Calculated properties

Formula	Space group	Case	Theory	Remark	Result	expt.
B2 AlPt	-	-	PBE	-	enthalpy of formation -0.98 eV atom⁻¹	AlPt (P213): formation enthalpy -47.95 kcal/mol (298 K)
C₂NbSi	P3̄m1	-	rev-vdW-DF2	-	atomic volume 11.8 Å^3/atom	-
HO	P4₁2₁2	-	rev-vdW-DF2	-	B0 23 GPa	bulk modulus 13.6 GPa (solid)
Ba₂O₆TiZr	Pmm2	ε_biax = -1.5% in the (001) plane	PBE	doubtful	hole conductivity effective mass (directional harmonic mean) 1.341 m_0	-
PdS₂	Pbca	ε_biax = -2.4% in the (001) plane	PBE+D3(BJ)	doubtful	E(ε) − E(0) 11.34 meV per atom	-
wurtzite InSb	P63mc	-	PBEsol	-	atomic volume 34.6 Å^3/atom	InSb (F-43m): volume 33.85 Å³/atom (diffraction)
MoTe₂	-	two-dimensional crystal, biaxial in-plane strain ε = +1.5%	LDA (VWN)	-	calculated Eg^dir 0.959 eV	-
SSn	-	two-dimensional crystal, biaxial in-plane strain ε = -1.5%	LDA	-	IP 4.62 eV	-
SeTeZn₂	R3m	-	Stillinger-Weber (force field)	-	B0 78 GPa	-
ZnWO4	-	sheet, -1% biaxial strain in its plane	PET-OMAD-S (machine-learned potential)	-	E(ε) − E(0) 1.953 meV per atom; average in-plane stress (tensile positive) -1.679 N/m	-
As₃GaIn₃Sb	R3m	ε_biax = -1% in the (0001) plane	PBE	-	lattice parameter a 4.341 Å; c-axis lattice parameter 43.10 Å; density 5.388 g/cm³; mean NN distance 2.623 Å; shortest bond length from As to its first coordination sphere 2.489 Å; longest center-to-vertex distance in the As coordination polyhedron 2.678 Å	-
NaHgCrF6	P42nm	-	r²SCAN	-	maximum atom-resolved spin moment 2.870 μ_B	-
Nb₅P₆Ta	P6̄	-	PBEsol	-	enthalpy of formation -0.50 eV atom⁻¹	-
B₂InN₃	Fmm2	-	r2SCAN+rVV10	-	enthalpy of formation -0.68 eV atom⁻¹	-
LaPdFeGe2	F222	-2.4% biaxial strain in the (001) plane	r²SCAN	-	density of states within about 0.4 eV of the Fermi energy 0.552 states/eV per atom; maximum atom-resolved spin moment 2.794 μ_B	-
HfO₂	P4₂/nmc	ε_biax = +4.5% in the (001) plane	r²SCAN	doubtful	hole conductivity effective mass (directional harmonic mean) 1.316 m_0	-